1. Ta2O5 (space group Pmmn): PBE cell length a 3.871 Å, lattice constant b 13.13 Å, unit-cell parameter c 3.898 Å, density ρ 7.412 g/cc, average nearest-neighbor distance ⟨dNN⟩ 1.930 Å, minimum nearest-neighbour distance for Ta 1.897 Å [measured: Ta2O5 (phase not stated): density = 8.2 g/cm³ (printed as specific gravity)]
2. Sr4AgCuO8 (space group C2/m), -3% (001) biaxial strain: PBE maximum first-shell bond length around oxygen 2.091 Å, perpendicular strain ε⊥ along the (001) normal 2.209 %
3. Ti2PtNiGe2 (space group P-4m2): PBEsol electron effective mass 0.91 m_0
4. TiSnS2Se2 (space group P2/m): PBE+D3(BJ) electronic density of states near the Fermi level (within about 0.2 eV) 0.253 states/eV per atom
5. Hf2ZrS6, isolated sheet, +2% in-plane biaxial strain: PBE directional harmonic mean hole mass ⟨1/mh*⟩⁻¹ 0.259 m_0
6. rock-salt AgCl (space group Fm-3m): r2SCAN temperature of fusion (T_fus) 469.0 K [measured: melting point = 728 K (compiled value)]
7. Sr2ZrNbO6 (space group P4/mmm): PBEsol (remark: doubtful) electronic density of states near the Fermi level (within about 0.2 eV) 0.213 states/eV per atom
8. BaSrMo2O6 (space group P4/mmm), +2% (110) biaxial strain: PBEsol perpendicular strain ε⊥ along the (110) normal -1.571 %
9. CdH2O2, sheet: LDA CBM depth below vacuum 2.05 eV
10. Na2VOsO6 (space group R-3): PBEsol electronic density of states near the Fermi level (within about 0.2 eV) 0.329 states/eV per atom
11. HfZrSe2Te2 (space group P2/m), under uniaxial strain of +2.4% in the [001] direction: LDA electronic density of states near the Fermi level (within about 0.2 eV) 0.151 states/eV per atom
12. Mn2Al2PbGe (space group P4mm): LDA electronic density of states near the Fermi level (within about 0.2 eV) 0.745 states/eV per atom, spin polarization ratio near the Fermi energy -66.92 %, maximum local spin moment 1.554 μB
13. α-GeTe (space group R3m), +2.25% (0001) biaxial strain: LDA min. optical phonon freq. at Γ (imag. as negative) 31.47 cm-1
14. W2MoO9 (space group Cmmm), +3% (001) biaxial strain: PBEsol maximum first-shell bond length around tungsten 1.951 Å, perpendicular strain ε⊥ along the (001) normal -0.333 %
15. bcc Sb: PET-OMAD-S (machine-learned potential) (remark: doubtful: it includes the strain energy of another functional's geometry) energy per atom referenced to the R-3m structure 157.9 meV/atom
16. rhombohedral YOF, +1.2% (0001) biaxial strain: PBEsol perpendicular strain ε⊥ along the (0001) normal -1.125 %